Simulation summary

formula  symmetry  system  method  remark  result  measured
VMoC2  #123  -  PET-MAD-S 1.6 (machine-learned potential)  -  cell volume per atom 9.7 Å³/atom  -
NaCrGa4O8  #53  -  r2SCAN  -  maximum local spin moment 2.880 μB  -
HfVN2  P4/mmm  -  LDA  doubtful  net magnetization 0.11 μ_B/atom  -
InSc2N3  Immm  -  PBE  -  E_form -1.13 eV/atom  -
TaSe2 (tantalum diselenide)  -  isolated sheet  PBE  -  work function 4.65 eV  -
ferroelectric lithium tantalate  #161  uniaxially strained by +1.5% along [11-20], zero transverse strain  HSE06@PBE  -  calculated minimum direct band gap 5.584 eV  unstrained LiTaO3 (R3c): smallest direct gap 4.9 eV (298 K)
Cu2NCl  #5  -  HSE06  -  calculated band gap 0.00 eV  -
SnCdSe2  #123  -  PBEsol+D3(BJ)  -  cell volume per atom 23.2 Å³/atom  -
rutile HfO2  P42/mnm  -  PBEsol  -  Hill-averaged shear modulus GH 106.6 GPa; VRH Young's modulus 276.9 GPa; energy per atom referenced to the Pca21 structure 35.02 meV/atom  HfO2 (P21/c): shear modulus 109.2 GPa (powder, sonic resonance at room temperature), Young's modulus 283.6 GPa (powder, sonic resonance at room temperature)
ordered Hf0.5Zr0.5SSe  -  isolated sheet, in-plane strain: -1.5%, biaxial  PBE0@PBE  -  valence band maximum below the vacuum level 6.57 eV  -
Ca2BiNbO6  Pmm2  -  LDA  doubtful: it includes the strain energy of another functional's geometry  E_form -2.68 eV/atom  -
2H-silicon carbide  -  -  PBEsol  -  calculated minimum direct band gap 3.860 eV  SiC (3C, F-43m): smallest direct gap 5.8 eV (X5v-X1c critical point transition, assigned with band calculation, reflectivity)